First-principles data

Calculations on YNi2Si2 (#139) with PET-OMat-S (machine-learned potential) yield a mean atomic volume of 14.9 Å^3/atom. In the lab, YNi2Si2 (I4/mmm) shows a volume of 14.97 Å³/atom (diffraction).

With LDA, we obtain for Ge3N4 (#159) (under biaxial strain of +3% in the (0001) plane) an average in-plane stress (tensile positive) of 10.57 GPa.

With TPSS, we obtain for ordered Sn0.75Ge0.25O2 (#71) (under biaxial strain of +1.5% in the (100) plane) a CBM effective mass of 0.19 m₀.

With AM05, we obtain for fcc Ga an electronic density of states near the Fermi level (within about 0.2 eV) of 0.391 states/eV per atom, a Fermi-surface average of vF of 16.26 10⁵ m/s, a single-crystal elastic constant C11 of 58.25 GPa, a single-crystal elastic constant C12 of 61.32 GPa and a single-crystal elastic constant C44 of 11.21 GPa.

Calculations on fcc Sb (Fm-3m) with PBE+SOC yield an electronic density of states near the Fermi level (within about 0.2 eV) of 0.665 states/eV per atom and a Fermi-surface average of vF of 14.19 10⁵ m/s.

With HSE06, we obtain for cubic SrTiO3 (under biaxial strain of +1.5% in the (001) plane) a calculated E_gap of 3.26 eV. Experimentally, unstrained SrTiO3 (Pm-3m) has a band gap of 3.2 eV (298 K).

With AM05, we obtain for a sheet of RuFeCl6 (remark: doubtful) a work function φ of 6.07 eV.

With LDA, we obtain for Li2Pt (P63/mmc) a mean atomic volume of 12.5 Å^3/atom. When Li2Pt (P6/mmm) is measured, the volume is 13.46 Å³/atom (diffraction).

Calculations on GaAlBP3 (#156) with PBEsol yield a bulk modulus of 99 GPa.

Calculations on ordered ZnZr0.5Ti0.5O3 (#146) (lattice fixed to that of Cd2ZrTiO6) with PBEsol yield an average nearest-neighbour interatomic distance of 1.921 Å and a Zn-site bond length averaged over the 3 nearest neighbours of 1.968 Å.

With PBE, we obtain for Cr5NiTe6 (P-3m1) a net magnetization of 1.47 μ_B/atom.

With rev-vdW-DF2, we obtain for beta-InSe (#194) a ΔEf of -0.50 eV per atom. When InSe (phase not stated) is measured, the formation enthalpy is -118 kJ/mol, or -0.6115 eV/atom (298.15 K).

With PET-OMat-S (machine-learned potential), we obtain for CuPt-ordered In0.5Ga0.5Sb (under biaxial strain of -0.75% in the (0001) plane) (remark: without LO-TO splitting) a top zone-centre optical mode of 195 1/cm.

With GW (G₀W₀@PBE), we obtain for cubic perovskite PbSnO3 (#221) a calculated Eg^dir of 3.233 eV. In experiments on PbSnO3 (Fd-3m), the band gap is 2.8 eV (powder, UV-vis diffuse reflectance).

Calculations on a sheet of InTe (in-plane uniaxial ε = +1%, ⊥ shortest lattice translation) with AM05 yield a strain energy of 0.554 meV per atom and a 2D uniaxial stress σ (positive in tension) of 0.413 N/m.

Calculations on ordered Sn0.1Ge0.9 (#44) with PBE (remark: doubtful) yield an electronic density of states near the Fermi level (within about 0.2 eV) of 0.041 states/eV per atom.

With PBE, we obtain for a sheet of WMo2Re2S10 (biaxially strained in plane by +3.6%) a strain energy of 34.06 meV per atom and an average in-plane stress (tensile positive) of 4.845 N/m.

With HSEsol, we obtain for ordered SnReSe0.5Te3.5 (#156) a calculated E_gap of 0.00 eV.

Calculations on GeSi6C7 (#160) with B3LYP yield a calculated E_gap of 3.25 eV.

With LDA, we obtain for Pu2C3-type Y2C3 (under biaxial strain of +2.25% in the (001) plane) an electronic density of states near the Fermi level (within about 0.4 eV) of 0.358 states/eV per atom.

Calculations on Eu5Ni2B6 (#166) with PBE+U yield a maximum spin magnetic moment on a single atom of 6.910 Bohr magnetons.

Calculations on Fe3CoPdNi (#99) with PBE yield a net magnetization of 1.88 μ_B/atom.

Calculations on LuCu2Si2 (#139) (lattice fixed to that of CaCu2Si2) with MS2 yield an electronic density of states near the Fermi level (within about 0.2 eV) of 0.234 states/eV per atom.

With PBEsol, we obtain for Pb2ZrSnO6 (#123) (remark: doubtful) a reciprocal of the direction-averaged inverse hole effective mass of 0.476 m₀.

Calculations on Pb2ZrTiO6 (Pmm2) (-1.5% biaxial strain in the (001) plane) with rev-vdW-DF2 yield a calculated Eg^dir of 2.319 eV.

With PBE, we obtain for V5Mn5Si6 (P31m) (remark: not the ground state) a mass density of 5.798 g/cc, an average nearest-neighbour interatomic distance of 2.385 Å, a cell parameter a of 6.966 Å, a c lattice constant of 4.757 Å and an avg. 1NN shell distance (V site) of 2.744 Å.

With r2SCAN, we obtain for LaIr3 (R-3m) (+1% uniaxial strain along [1-100]) a c lattice constant of 26.58 Å and a mass density of 15.95 g/cc. In the lab, unstrained LaIr3 (rhombohedral PuNi3 type, R-3m) shows a = 5.32, c = 26.34 Å (hexagonal setting, diffraction).

With PBE+D3(BJ), we obtain for PbSrGe2O6 (#123) (lattice fixed to that of BaSrGe2O6) (remark: doubtful) an electronic density of states near the Fermi level (within about 0.2 eV) of 0.057 states/eV per atom.

Calculations on AgNiF4 (#65) with r2SCAN (remark: doubtful: it includes the strain energy of another functional's geometry) yield a ΔEf of -1.75 eV per atom.

Calculations on PdAg5Sn2 (#25) with PET-OMat-S (machine-learned potential) yield a lowest optical phonon frequency at Γ (imaginary shown as negative) of 27.81 1/cm.

Calculations on PbSiCSn (P3m1) with MACE-MPA-0 (machine-learned potential) yield a ΔEf of 0.43 eV per atom.

Calculations on a sheet of GeSb2SeTe3 (-0.5% uniaxial strain along the shortest lattice vector) with PBEsol (remark: doubtful: the k-points may have missed a band edge, or a crossing of bands) yield a valence band maximum below the vacuum level of 4.97 eV.